Calculations on ScMn5 in F-43m with HSE06 (remark: not the ground state; doubtful) yield a bulk modulus B0 of 53 GPa.
With r2SCAN+rVV10+SOC, we obtain for Hf4CN3 in I4/mmm an atomic volume of 11.7 Å³ per atom.
Calculations on Al₂CuRh₃ in No. 123 with MACE-MPA-0 (machine-learned potential) yield a formation enthalpy of -0.75 eV atom⁻¹.
Calculations on W₂N (ditungsten nitride) in No. 194 (+1.6% biaxial strain in (0001), no Poisson relaxation) with PBEsol yield a calculated Eg of 0.00 eV.
With r2SCAN, we obtain for In₄NAs₃ in No. 156 a ρ of 5.787 g cm⁻³, a mean distance to the closest neighbouring atom of 2.460 angstrom, a unit-cell edge length a of 4.127 angstrom, a unit cell dimension c of 13.58 angstrom and a mean bond length between the As site and its 4 nearest neighbours of 2.599 angstrom.
With B3PW91, we obtain for Zn6SeTe5 in P-4m2 a calculated smallest valence-to-conduction band gap at the same k-point of 2.487 eV.
Calculations on Ga₅N₃O₃ in No. 25 with r2SCAN+D3(BJ) yield an atomic volume of 12.2 Å³ per atom.
With rigid-ion Morse (force field), we obtain for cassiterite (tin(IV) oxide) ((100) biaxial strain, ε = -0.75%) a wavenumber of the lowest-lying optical phonon at the Brillouin zone centre (negative if imaginary) of 169.0 cm⁻¹.
With PET-OMAD-S (machine-learned potential), we obtain for zinc-blende copper monoiodide (under 1 GPa pressure) an atomic volume of 25.9 Å³ per atom. In the lab, CuI (F-43m) at ambient pressure shows a volume of 27.74 Å³/atom (diffraction).
With r2SCAN, we obtain for Al₃PAs₂ in No. 119 (remark: doubtful) a me* of 0.32 m₀.
Calculations on Al₃NiZnIrZr₃ in No. 174 with PBEsol (remark: without LO-TO splitting) yield a highest-frequency Γ mode without LO–TO splitting of 349 cm⁻¹.
Calculations on Au₉Pt₂Ni in No. 12 ((001) biaxial strain, ε = +3%) with MS-B86bl yield a calculated Eg of 0.00 eV.
With HSE06, we obtain for Ca₂BaO₃ in No. 71 (at the lattice parameters of BaSr₂O₃) (remark: without LO-TO splitting) a highest-frequency Γ mode without LO–TO splitting of 336 cm⁻¹.
Calculations on LuCsSTe in No. 160 with r2SCAN yield an atomic volume of 32.7 Å³ per atom.
With PET-OMAD-S (machine-learned potential), we obtain for TlY₂RbS₄ in No. 187 a formation enthalpy of -1.72 eV atom⁻¹.
Calculations on AlInMgSe₃S in No. 1 with r2SCAN yield an average high-frequency dielectric constant of 5.107 and a polarization-averaged long-wavelength refractive index of 2.260.
Calculations on SnPtSc in No. 186 with PET-MAD-S 1.6 (machine-learned potential) yield a bulk modulus B0 of 97 GPa.
Calculations on Ni₂SrF₆ in No. 162 with AK13 yield a magnetic moment of 0.44 μ_B/atom.
Calculations on AlCoO₃ in No. 148 with r2SCAN+rVV10 yield a formation enthalpy of -2.33 eV atom⁻¹.
Calculations on ZnKRbO₂ in No. 107 with r2SCAN+D3(BJ) yield a calculated Eg of 2.48 eV.
Calculations on Zn₂CaO₃ in No. 186 with rigid-ion Morse (force field) (remark: without LO-TO splitting) yield a highest-frequency Γ mode without LO–TO splitting of 706 cm⁻¹.
With DD-PBE0, we obtain for Sc₂Li₂Se₃Te in No. 5 a calculated smallest valence-to-conduction band gap at the same k-point of 3.563 eV.
With HSE06, we obtain for LiMgInO3 in Imm2 a calculated Eg of 4.18 eV.
With r2SCAN, we obtain for InCuSiS₄ in No. 82 (remark: without LO-TO splitting) a highest-frequency Γ mode without LO–TO splitting of 521 cm⁻¹.